Crystal & Symmetry & Case & experimental value & Method & Remark & Volume [Å³ per atom] \\
\hline
monoclinic V2MgO2F8 & #12 & - & - & SCAN+rVV10 & - & 13.6 \\
tetragonal ordered In0.8Al0.2Sb & #119 & - & - & PBEsol & - & 33.5 \\
cubic InPd2Mn & #225 & - & - & PET-OMat-S (machine-learned potential) & - & 16.5 \\
HfIr2Ga & I4/mmm & -2.4% biaxial strain in the (001) plane & - & vdW-DF-cx & - & 15.3 \\
orthorhombic ordered Ga0.2In0.8P0.4As0.6 & #44 & - & - & SOGGA11 & - & 26.6 \\
orthorhombic InPdTi & #63 & - & - & r2SCAN & - & 17.3 \\
CaPt3ZnAl & P2/m & - & - & PET-OMat-S (machine-learned potential) & - & 18.0 \\
tetragonal NbSrNO2 & #108 & -1% uniaxial strain along [110] & - & PBEsol & - & 13.0 \\
Ca2TeF2 & Fmmm & - & - & r2SCAN & - & 19.5 \\
orthorhombic Pt3Au2La & #65 & - & - & HSE06 & - & 19.6 \\
tetragonal Ir2RhTa & #123 & - & - & LDA & - & 14.2 \\
rhombohedral TiMn2CdO6 & #146 & - & - & PBEsol & - & 10.7 \\
LiKSSe4 & I-4 & - & - & r2SCAN & - & 30.6 \\
orthorhombic Al9Mo2Ti & #69 & - & - & vdW-DF3-opt1 & - & 15.0 \\
Ni8Sn & I4/mmm & -3% biaxial strain in the (001) plane & - & HSE03 & doubtful & 11.7 \\
hexagonal Ga2NiHf6 & #189 & - & - & HSE12s & - & 19.5 \\
tetragonal Zn2CuPd & #123 & - & - & rev-vdW-DF2 & - & 13.7 \\
monoclinic ordered Ge0.5Si0.5O2 & #14 & - & - & rigid-ion Morse (force field) & - & 8.9 \\
orthorhombic ScZn3S4 & #65 & - & - & rev-vdW-DF2 & - & 17.1 \\
orthorhombic Sb2S2Se & #58 & - & - & PBEsol & - & 26.3 \\
cubic AgPd4Y & #216 & - & - & r2SCAN+D3(BJ) & - & 17.2 \\
trigonal Ir2HfSc2 & #164 & - & - & SCAN & - & 19.3 \\
tetragonal MoTaN & #129 & - & volume 12.34 Å³/atom (diffraction) & PBEsol & - & 12.1 \\
hexagonal NiNbGe & #189 & - & - & optB86b-vdW & - & 14.4 \\